First-principles data

formula, symmetry, system, functional, remark, result, lab value
Ag2Hg2P2Se7S, "P1, #1", -, rMS-RPBEl, -, hole mass (harmonic mean over directions) 0.685 m_e, -
dilithium tetrachlorozincate, "P-42m, #111", -, DD-r²SCANH+SOC, -, computed band gap 8.29 eV, -
Cs2CaGeCl6, "Fm-3m, #225", -, PET-MAD-S 1.6 (machine-learned potential), -, shear modulus (Hill average) 15.79 GPa; Young's modulus (Hill average) 39.86 GPa; elastic constant C11 58.74 GPa; elastic constant C12 12.61 GPa; elastic constant C44 12.20 GPa; Poisson's ratio (Hill average) 0.263, -
PbCd3Zn2Se6, Cm, -, WC, -, volume 26.9 Å³ per atom, -
Sb4Al4P3As5, "Cm, #8", -, MACE-MPA-0 (machine-learned potential), without LO-TO splitting, top optical phonon 406 cm⁻¹, -
MoSi2-type Zr2Pd, I4/mmm, -, r²SCAN+SOC, -, density of states within about 0.2 eV of the Fermi level 0.642 states/eV per atom; mean Fermi velocity 4.491 10⁵ m/s, -
AlPOTeSe2, P1, -, DFT (PBEsol), -, static permittivity 9.9, -
cadmium orthostannate, "Pbam, #55", (100) plane strained biaxially by -2.4%, HSE06 hybrid DFT, -, lowest optical phonon at the zone centre (negative if imaginary) 77.71 cm⁻¹, -
GeSnSTe, "C2/m, #12", -, HSE06 hybrid DFT, -, volume 25.8 Å³ per atom, -
CaAl2S4, P-42m, -, DFT-LDA, -, energy of formation -1.41 eV per atom, -
Cd2Ni3Si, "R-3m, #166", -, HSE06 hybrid DFT, -, volume 13.6 Å³ per atom, -
PdCuSbO, "P4/nmm, #129", -, r2SCAN meta-GGA, -, energy of formation -0.35 eV per atom, -
zirconium oxide, "P42/nmc, #137", strained +1.5% in shear between [100] and [001], r²SCAN+D3(BJ), without LO-TO splitting, top optical phonon 656 cm⁻¹, "unstrained ZrO2 (tetragonal, P42/nmc): highest zone-centre phonon = 648 cm⁻¹ (powder, Raman spectroscopy)"
ZrNi4Ag, F-43m, "+2.4% biaxial strain in the (001) plane, other dimensions held", r²SCAN+SOC, -, "density of states within about 0.2 eV of the Fermi level 0.664 states/eV per atom; energy relative to the unstrained cell 18.85 meV/atom; mean in-plane stress, positive in tension 9.039 GPa", -
germanium oxide, "Pbca, #61", -, PET-MAD-S 1.6 (machine-learned potential), -, volume 9.7 Å³ per atom, GeO2 (P42/mnm): volume = 9.26 Å³/atom (diffraction)
Al3BN4, R3m, -, TASK, -, computed smallest direct gap 5.082 eV, -
Ga4Al3PAs6, "R3m, #160", uniaxial strain ∥ [0001]: +3%, HSE06 hybrid DFT, -, computed band gap 1.58 eV, -
YPdP, P63/mmc, -, HSE06 hybrid DFT, without LO-TO splitting, top optical phonon 307 cm⁻¹, -
BaIrSnO6, P312, -, DFT (PBEsol), not the ground state, net moment 0.30 μB per atom, -
Be2SSe, "I-42d, #122", -, r2SCAN meta-GGA, -, volume 15.8 Å³ per atom, -
Cs2MgC2O6, "R-3m, #166", -, DFT (PBEsol), doubtful: it relaxed to a cell whose proportions differ from the given one's by over 8%, elastic Debye temperature 271.5 K, -
CoAuBi3, "P21/m, #11", -, PET-OMat-S (machine-learned potential), without LO-TO splitting, top optical phonon 204 cm⁻¹, -
silver aluminum disulfide, "P3m1, #156", -, DFT (PBEsol), -, volume 17.9 Å³ per atom, volume = 18.14 Å³/atom (diffraction)
SrPbF6, R-3, -, SG4, -, volume 21.7 Å³ per atom, SrPbF6 (P42/mmc): volume = 15.20 Å³/atom (diffraction)
PdSn, P213, -, DFT (PBEsol), -, volume 18.3 Å³ per atom, PdSn (Pnma): volume = 18.74 Å³/atom (diffraction)
RbCsSc2S4, "P-6m2, #187", -, r2SCAN meta-GGA, -, volume 25.1 Å³ per atom, -
NbGa3, I4/mmm, -, PET-OMat-S (machine-learned potential), -, lowest optical phonon at the zone centre (negative if imaginary) 91.78 cm⁻¹, -
ScNi4In, "Cmmm, #65", -, DFT (PBEsol), -, density of states within about 0.2 eV of the Fermi level 0.765 states/eV per atom, -
Ca2PdH4, I4/mmm, -, DFT-LDA, doubtful: it includes the strain energy of another functional's geometry, energy of formation -0.68 eV per atom, -
geikielite (MgTiO3), R-3, -3.6% uniaxial strain along [1-100], WC, -, computed smallest direct gap 3.536 eV, unstrained MgTiO3 (R-3): band gap = 3.7 eV (298 K)
CuAu-I-type PtMn, -, uniaxial strain ∥ [001]: -0.8%, DFT (PBEsol), -, volume 13.9 Å³ per atom, unstrained PtMn (P4/mmm): volume = 14.66 Å³/atom (diffraction)
Ta3NbVN5, "P3m1, #156", -, MACE-MPA-0 (machine-learned potential), -, bulk modulus 331 GPa, -